DFT results

ZrO2 (space group P42/nmc), P substituting for O, 1 in 16 by DFT-LDA -> length of lattice vector c 5.207 Å, ⟨d⟩ from the doped site to its 10 NNs 2.638 Å, change in cell volume per atom 7.664 %
Nb₂C (diniobium carbide) (space group P3̄m1, trigonal), boron replacing carbon, on 1 of 9 sublattice sites by DFT (PBE) -> unit-cell parameter a 3.139 Å, length of lattice vector c 4.995 Å, ⟨d⟩ from the doped site to its 6 NNs 2.235 Å, change in cell volume per atom 0.500 %
PtCu₄(101̄1) (space group R3̄m, rhombohedral), 4.5 Å thick film by r2SCAN meta-GGA (remark: doubtful: it includes the strain energy of another functional's geometry) -> γ_surf 1.8 J m-2
Al2B3P5 (space group Cm), (010) surface, 3.4 Å film by DFT (PBEsol) -> computed smallest direct gap 1.586 eV
rhombohedral tungsten disulfide, isolated sheet, 1-layer slab by HSE06@PBE -> electron affinity (EA) 3.5 eV
zinc-blende SiGe, antimony replacing silicon, on 1 of 27 sublattice sites by DFT (PBE) (remark: doubtful: it includes the strain energy of another functional's geometry) -> energy of substitution 0.9 eV
WMo(010) (space group Cmmm, orthorhombic), 9.0 Å thick film by DFT-LDA (remark: doubtful: it includes the strain energy of another functional's geometry) -> γ_surf 3.4 J m-2
rock-salt ScAs (space group Fm-3m), neutral Li interstitial, 32-atom cell, Sc-rich by r2SCAN meta-GGA -> E_form 0.6 eV
InGaSeTe (space group P3m1, trigonal) by PBE+D3(BJ) -> unit-cell parameter a 4.055 Å, length of lattice vector c 16.84 Å
WAl₄(110) (space group I4/m, tetragonal), 4.6 Å thick film by BLYP -> E_vac − E_F 3.3 eV
cubic perovskite STO, gallium replacing titanium, on 1 of 8 sublattice sites by r2SCAN meta-GGA (remark: doubtful) -> total magnetic moment per cell 0.327 Bohr magnetons, maximum site-projected spin moment 0.029 Bohr magnetons
Mo₂S₃Se (space group P3m1, trigonal) by HSEsol -> computed largest gap near E_F 1.210 eV, computed HOMO-LUMO gap 1.210 eV [expt.: Mo2S3Se (alloy, P63/mmc): optical gap 1.79 eV (1 layer, photoluminescence)]
TaNbN₂(112̄0) (space group P6̄m2, hexagonal), 4.4 Å thick film by DFT (PBE) -> E_vac − E_F 4.0 eV
Ga₇PAs₄Sb₂ (space group Cm, monoclinic), neutral antimony antisite on the arsenic site (site 2 of 4), 42-atom cell, chemical potentials of the pure elements by PET-OMat-S (machine-learned potential) -> E_form 0.4 eV
MgZn₃S₃Se (space group R3m, rhombohedral), copper replacing zinc (next to 4 S), on 1 of 12 sublattice sites by DFT (PBEsol) -> unit-cell parameter a 3.869 Å, length of lattice vector c 38.27 Å, ⟨d⟩ from the doped site to its 4 NNs 2.305 Å, change in cell volume per atom -0.787 %
SnSiGeO₆ (space group P1, triclinic) by DFT (PBE) -> mean atomic volume 15 Å³/atom